Calculated properties

We ran PBEsol on CdCs2S2 in Ibam ((010) biaxial strain, ε = +1.6%) and found that its lowest optical-branch frequency at the BZ center (negative for an imaginary mode) is 36.27 cm⁻¹, its mean clamped-ion dielectric constant is 4.172 and its static refractive index n(0) averaged over directions is 2.042. We ran PBEsol on NiPt2W in I4/mmm (in the WRu2Ni lattice) and found that its net spin moment is 0.00 μ_B/atom. When HfTaNi4Si4 in Cmmm is calculated with HSEsol, the mean atomic volume is 12.7 Å3/atom. When Zr3S4Se2 in C2/m is calculated with r2SCAN+D3(BJ), the mean atomic volume is 23.8 Å3/atom. We ran r2SCAN on OsThH6 in R-3m (under an applied pressure of 6 GPa) and found that its static εr is 36.5. We ran SevenNet-0+D3(BJ) (machine-learned potential) on BiSbS3 in Pmn21 (in the BiSbSe3 lattice) and found that its lowest optical-branch frequency at the BZ center (negative for an imaginary mode) is -44.82 cm⁻¹. We ran PBEsol on GaAl4As5 in R3m and found that its aggregate compressional wave velocity VP is 5.582 km s⁻¹, its transverse acoustic velocity vT in polycrystalline form is 3.163 km s⁻¹ and its Debye temperature from elastic constants is 369.2 K. When CdSr2PSb in Cmc21 (in the Sr2CdAsSb lattice) is calculated with HSE06 (remark: without LO-TO splitting), the top zone-centre optical mode is 224 cm⁻¹. We ran r2SCAN on Zn3MoTi2 in P4/mmm (remark: doubtful) and found that its phonon contribution to the basal-plane electrical resistivity at room temperature is 19.06 μΩ-cm. When AgZr3 in I4/mmm is calculated with LDA, the electronic density of states near the Fermi level (within about 0.2 eV) is 1.059 states/eV per atom and the average Fermi velocity is 2.971 10⁵ m/s. Measurements on unstrained SiC (3C, F-43m) find a smallest direct gap of 6.0 eV (298 K). We ran DD-RSH-CAM on 6H-SiC in P63mc (+1% biaxial strain in the (11-20) plane) and found that its calculated Eg (direct) is 4.346 eV. When V4GePN2 in P-6m2 is calculated with PBEsol (remark: without LO-TO splitting), the top zone-centre optical mode is 603 cm⁻¹. We ran PBEsol on Ta2Co3Al in Cmmm and found that its mean atomic volume is 13.0 Å3/atom. We ran r2SCAN+D3(BJ) on SrHfP2O8 in P-3m1 and found that its lowest optical-branch frequency at the BZ center (negative for an imaginary mode) is -49.92 cm⁻¹, its mean clamped-ion dielectric constant is 2.903, its static refractive index n(0) averaged over directions is 1.704 and its extraordinary minus ordinary refractive index is 0.007. We ran WC on GaZn2Ca3 in P4/mmm (remark: without LO-TO splitting) and found that its top zone-centre optical mode is 189 cm⁻¹. In the lab, Nb2MgO6 (Pbcn) shows a volume of 11.31 Å³/atom (diffraction). When Nb2MgO6 in C2/m is calculated with PBEsol, the mean atomic volume is 12.3 Å3/atom.